Simulation summary

We ran PBEsol on HfCoSi (F-43m) (remark: without LO-TO splitting) and found that its highest Γ-point phonon frequency is 271 cm^-1.

We ran SevenNet-l3i5 (machine-learned potential) on InCu3O2(0001) surface (R-3m, rhombohedral) (film thickness 6.5 Å) and found that its surface energy σ is 0.16 J/m2.

We ran PBE on the (110) surface of SnS2 (I-42d) (12.2 Å film) and found that its calculated Eg^dir is 1.521 eV. In experiments on bulk SnS2 (P-3m1), the smallest direct gap is 2.88 eV (optical measurement).

When the (001) surface of In (Cmce) (10.1 Å film) is calculated with LDA (remark: doubtful), the DOS near EF (about ±0.2 eV) is 0.470 states/eV per atom.